Simulation summary

Ca$_2$SbBr(11$\bar{2}$0) [P$\bar{6}$m2, #187] (t$_{film}$ = 10.6 Å) was studied in AM05, where its ionization potential (IP) equals 4.04 eV.
A sheet of orthorhombic GeS [Pnma] (1 layer) was studied in HSE06@PBE, where its ionization potential (IP) equals 5.27 eV. Experimentally, GeS (orthorhombic layered, Pnma) has an ionisation energy of 5.74 eV (XPS).
Within PBEsol, NiFeB$_2$(010) [P2$_1$/m, #11] (t$_{film}$ = 7.5 Å) (remark: doubtful) is found to have an ionization potential (IP) of 5.35 eV.
Within HSE06@PBE, ordered Hf$_{0.5}$Zr$_{0.5}$O$_2$(010) [Pmmn, #59] (t$_{film}$ = 7.2 Å) is found to have an ionization potential (IP) of 7.06 eV.
Within PBEsol, In$_2$CS(11$\bar{2}$0) [P3m1, #156] (t$_{film}$ = 3.8 Å) is found to have an ionization potential (IP) of 5.17 eV.
Within PBE+D3(BJ), Rb$_2$S$_3$(100) [Cmc2$_1$, #36] (t$_{film}$ = 15.1 Å) is found to have an ionization potential (IP) of 4.02 eV.
Within HSE06, β-Sn$_3$N$_4$(0001) (t$_{film}$ = 8.6 Å) (remark: doubtful: the cell's symmetry or starting geometry may have kept it from a lower structure) is found to have an ionization potential (IP) of 6.45 eV. Experiment gives Sn3N4 (Fd-3m) an ionisation energy of 5.9 eV (film).
Within HSE06@PBE, neutral Te on the Ge site (Te$_\text{Ge}$) in a sheet of GeSb$_2$Te$_4$ (28-atom supercell) (remark: doubtful) is found to have an ionization potential (IP) of 4.55 eV.
ordered Sn$_{0.5}$Ge$_{0.5}$O$_2$(010) [Cmmm, #65] (t$_{film}$ = 9.8 Å) was studied in r²SCAN, where its ionization potential (IP) equals 7.48 eV.
alpha-Ga$_2$O$_3$(0001) [R$\bar{3}$c, #167] (t$_{film}$ = 4.5 Å) was studied in PBE+D3, where its ionization potential (IP) equals 6.25 eV.
ordered Mg$_{0.2}$Cd$_{0.8}$S$_{0.8}$Te$_{0.2}$(100) [I$\bar{4}$m2, #119] (t$_{film}$ = 8.6 Å) was studied in LAK, where its ionization potential (IP) equals 5.47 eV.
A free-standing 2D crystal of ordered W$_{0.5}$Mo$_{0.5}$O$_3$ [Pm, #6] (2 monolayers) was studied in vdW-DF-C09 (remark: doubtful), where its ionization potential (IP) equals 7.52 eV.